Q: What does r2SCAN give for ordered In0.5Ga0.5As (Cm)?
A: The a-axis lattice constant is 21.67 angstrom, the b lattice parameter is 4.168 angstrom, the unit-cell edge length c is 7.232 angstrom, the ρ is 5.418 g/cc and the average nearest-neighbor distance is 2.502 angstrom.

Q: What does PBE give for HfTi3O8 (Cmmm) (+3% biaxial strain in the (010) plane)?
A: The a-axis lattice constant is 6.821 angstrom, the b lattice parameter is 6.604 angstrom, the unit-cell edge length c is 6.260 angstrom, the ρ is 5.301 g/cc, the average nearest-neighbor distance is 2.007 angstrom and the shortest Hf–neighbor distance in the first coordination shell is 2.077 angstrom.

Task: estimate the PBEsol result for MoWO6 (P4mm) (+2.4% biaxial strain in the (110) plane).
Answer: a-axis lattice constant 5.358 angstrom, unit-cell edge length c 4.059 angstrom, ρ 5.356 g/cc, shortest Mo–neighbor distance in the first coordination shell 1.712 angstrom and ε_zz (z normal to the (110) plane) -0.350 %

Q: What does r2SCAN give for B1 NaBr (at 4.5 GPa)?
A: The a-axis lattice constant is 5.658 angstrom, the ρ is 3.774 g/cc, the average nearest-neighbor distance is 2.829 angstrom, the shortest Na–neighbor distance in the first coordination shell is 2.829 angstrom, the longest Na bond length in the first coordination shell is 2.829 angstrom and the ΔV/V is -13.24 %.
When NaBr (rock salt, Fm-3m) at ambient pressure is measured, the density is 3.203 g/cm³ (298 K, X-ray density). When NaBr (rock-salt, Fm-3m) at ambient pressure is measured, a = 5.97 Å (298 K).

Task: estimate the PBE result for CrReO6 (chromium rhenium oxide) (P4/mmm).
Answer: a-axis lattice constant 3.707 angstrom, unit-cell edge length c 7.404 angstrom, ρ 5.453 g/cc, average nearest-neighbor distance 1.848 angstrom, shortest Cr–neighbor distance in the first coordination shell 1.854 angstrom and longest Cr bond length in the first coordination shell 1.864 angstrom

Task: estimate the r2SCAN result for AlSc2N3 (C2/m).
Answer: a-axis lattice constant 15.99 angstrom, b lattice parameter 3.091 angstrom, unit-cell edge length c 5.355 angstrom, ρ 4.233 g/cc and average nearest-neighbor distance 2.165 angstrom

Q: What does PBEsol give for Zr2NbRu3Si3 (zirconium niobium ruthenium silicide) (Amm2) (-1% uniaxial strain along [010])?
A: The a-axis lattice constant is 3.697 angstrom, the b lattice parameter is 11.11 angstrom, the unit-cell edge length c is 6.634 angstrom, the ρ is 8.079 g/cc, the average nearest-neighbor distance is 2.536 angstrom and the shortest Zr–neighbor distance in the first coordination shell is 2.722 angstrom.

Q: What does PBEsol give for Pd2PtCo3O6 (palladium platinum cobalt oxide) (C2/m)?
A: The a-axis lattice constant is 11.88 angstrom, the b lattice parameter is 2.808 angstrom, the unit-cell edge length c is 8.777 angstrom, the ρ is 9.341 g/cc, the average nearest-neighbor distance is 1.909 angstrom and the β angle of the conventional unit cell is 124.3 degrees.

Task: estimate the PBE result for ordered Ga0.5Al0.5P (P-4m2) (+1% biaxial strain in the (001) plane).
Answer: a-axis lattice constant 3.934 angstrom, unit-cell edge length c 5.450 angstrom, ρ 3.123 g/cc, average nearest-neighbor distance 2.391 angstrom, shortest P–neighbor distance in the first coordination shell 2.388 angstrom and longest P bond length in the first coordination shell 2.398 angstrom

Task: estimate the r2SCAN result for KLaZr2O6 (potassium lanthanum zirconium oxide) (Pmm2).
Answer: a-axis lattice constant 4.114 angstrom, b lattice parameter 8.330 angstrom, unit-cell edge length c 4.147 angstrom, ρ 5.334 g/cc and average nearest-neighbor distance 2.190 angstrom

Task: estimate the PBE result for ordered Ni3Ge0.5Si0.5 (P4/mmm).
Answer: a-axis lattice constant 3.543 angstrom, unit-cell edge length c 7.086 angstrom, ρ 8.455 g/cc, average nearest-neighbor distance 2.479 angstrom, shortest Si–neighbor distance in the first coordination shell 2.470 angstrom and longest Si bond length in the first coordination shell 2.505 angstrom

Q: What does PBE+D3(BJ) give for beta-InSe?
A: The a-axis lattice constant is 4.029 angstrom, the unit-cell edge length c is 16.77 angstrom, the ρ is 5.457 g/cc, the average nearest-neighbor distance is 2.660 angstrom and the smallest separation between any indium atom and another atom is 2.660 angstrom.
In experiments on it, a = 4, c = 16.62 Å (β, exfoliated flakes, X-ray diffraction) and the density is 5.55 g/cm³ (hexagonal).

Task: estimate the PBE result for Nb5Mn5Si6 (P31m).
Answer: a-axis lattice constant 7.237 angstrom, unit-cell edge length c 5.063 angstrom, ρ 6.563 g/cc, average nearest-neighbor distance 2.476 angstrom, shortest Nb–neighbor distance in the first coordination shell 2.467 angstrom and longest Nb bond length in the first coordination shell 3.233 angstrom

Q: What does r2SCAN give for Nb2VN3 (niobium vanadium nitride) (P-6m2) (+2.4% biaxial strain in the (0001) plane)?
A: The a-axis lattice constant is 2.962 angstrom, the unit-cell edge length c is 16.67 angstrom, the ρ is 7.310 g/cc, the average nearest-neighbor distance is 2.195 angstrom, the shortest Nb–neighbor distance in the first coordination shell is 2.223 angstrom and the longest Nb bond length in the first coordination shell is 2.239 angstrom.

Task: estimate the PBEsol result for K6MnTe4 (potassium manganese telluride) (P63mc) (spins alternating (0001) planes).
Answer: a-axis lattice constant 10.84 angstrom, unit-cell edge length c 8.299 angstrom, ρ 3.148 g/cc and average nearest-neighbor distance 3.129 angstrom
Measurements on K6MnTe4 (P63mc) find a = 10.911, c = 8.387 Å (diffraction).

Q: What does PBE give for Co2Cu intermetallic (I4/mmm)?
A: The a-axis lattice constant is 2.547 angstrom, the unit-cell edge length c is 10.44 angstrom, the ρ is 8.896 g/cc and the average nearest-neighbor distance is 2.448 angstrom.